Calculated properties

CaF2-type platinum dialuminide was studied in RPBE (remark: without LO-TO splitting), where its highest zone-center phonon frequency equals 281 cm⁻¹. Within DFT-LDA, YCd [Pm-3m, No. 221] (lattice parameters set to TmCd values) (remark: without LO-TO splitting) is found to have a highest zone-center phonon frequency of 135 cm⁻¹. An ultrathin sheet of plumbous chloride was studied in DFT (PBE) (remark: without LO-TO splitting), where its highest zone-center phonon frequency equals 177 cm⁻¹. fluorite cadmium difluoride [Fm-3m, No. 225] (lattice parameters set to CaF2 values) was studied in PBE+D3 (remark: without LO-TO splitting), where its highest zone-center phonon frequency equals 288 cm⁻¹. Experimentally, unstrained CdF2 (Fm-3m) has a highest zone-centre phonon of 315 cm⁻¹ (300 K, Raman scattering). Within PBE+D3(BJ), Tl2SbBi [P4/mmm, No. 123] (under 6 GPa) (remark: without LO-TO splitting) is found to have a highest zone-center phonon frequency of 100 cm⁻¹. HfWGeSiO8 [P-1, No. 2] was studied in PET-MAD-S 1.6 (machine-learned potential) (remark: without LO-TO splitting), where its highest zone-center phonon frequency equals 849 cm⁻¹. rock-salt zirconium(III) nitride was studied in DFT (PBEsol) (remark: without LO-TO splitting), where its highest zone-center phonon frequency equals 494 cm⁻¹. ZrSi4C5 [P3m1] was studied in GFN1-xTB (tight binding) (remark: without LO-TO splitting), where its highest zone-center phonon frequency equals 826 cm⁻¹. HfTlAlBi2 [P-4m2, No. 115] was studied in PET-OMAD-S (machine-learned potential) (remark: without LO-TO splitting), where its highest zone-center phonon frequency equals 270 cm⁻¹. Within r2SCAN meta-GGA, calcium difluoride [Fm-3m, No. 225] (remark: without LO-TO splitting) is found to have a highest zone-center phonon frequency of 327 cm⁻¹. Experimentally, it has a highest zone-centre phonon of 320 cm⁻¹ (fluorite, Raman spectroscopy). Within DFT-LDA, an ultrathin sheet of tantalum disulphide (remark: without LO-TO splitting) is found to have a highest zone-center phonon frequency of 380 cm⁻¹. Within DFT (PBEsol), lithium nitride hydride [I41/a, No. 88] (+2% equibiaxial strain in (100), other strain components zero) (remark: without LO-TO splitting) is found to have a highest zone-center phonon frequency of 869 cm⁻¹. Measurements on unstrained Li4NH (I41/a) find a highest zone-centre phonon of 775 cm⁻¹ (powder, Raman spectroscopy).